α-cadmium diphosphide / vdW-DF-C09 / average volume per atom 22.9 Å³ per atom; vs experimental value: volume = 23.07 Å³/atom (diffraction)
Li₂MgBr₄ (space group Cmmm) / WC / average volume per atom 23.2 Å³ per atom
Rb₃KPo₂ (space group P4̄m2) / r²SCAN+D3(BJ)-ATM / average volume per atom 52.7 Å³ per atom
NiAuIn (space group F4̄3m) / r2SCAN / average volume per atom 18.1 Å³ per atom